Calculated properties

tetragonal PbTiO₃ by PBEsol (remark: without LO-TO splitting) => highest optical phonon frequency at Γ 678 cm-1; vs experimental value: highest zone-centre phonon 794 cm⁻¹ (tetragonal, single crystal, A1(LO3) mode, Raman)
hexagonal MoP in P6̄m2, #187 by PBEsol => ab-plane electron-phonon resistivity at 300 K 11.49 μΩ-cm, ρ_ph(300 K) along c 8.313 μΩ-cm, e-ph coupling constant 0.266, 300 K electron mean free path 11.22 nm
cubic Na₂S, -1.5% biaxial strain in the (110) plane by PBE0@PBE => calculated E_g 4.25 eV
Cu2ScGaO4 in R-3m, 1 + 1 superlattice by MACE-MPA-0 (machine-learned potential) => formation energy from the elements -1.97 eV/atom
fluorite-type CoSi2 in Fm-3m, -1% uniaxial strain along [110] by GFN1-xTB (tight binding) => mean atomic volume 13.6 Å³ per atom; vs experimental value: unstrained CoSi2 (Fm-3m): volume 12.87 Å³/atom (diffraction)
zinc-blende ZnS, -1.2% biaxial strain in the (001) plane by PBE => mean atomic volume 19.9 Å³ per atom; vs experimental value: unstrained ZnS (F-43m): volume 20.51 Å³/atom (diffraction)
hexagonal Zr₂RuC in P6₃/mmc, #194 by PBE => density of states N(E) averaged over approximately E_F ± 0.2 eV 0.677 states/eV per atom
AgCuSn2 in P-3m1 by PBEsol => direction-averaged resistivity scaling figure of merit (ρ_0λ) 10.21 10⁻¹⁶ Ω m², in-plane ρ_0 × λ (⊥ c) 8.992 10⁻¹⁶ Ω m², ρ_0λ along c 14.01 10⁻¹⁶ Ω m², Poisson's ratio (Hill) 0.336, isotropic aggregate V_P 3.816 km s⁻¹, S-wave velocity of the polycrystalline material 1.896 km s⁻¹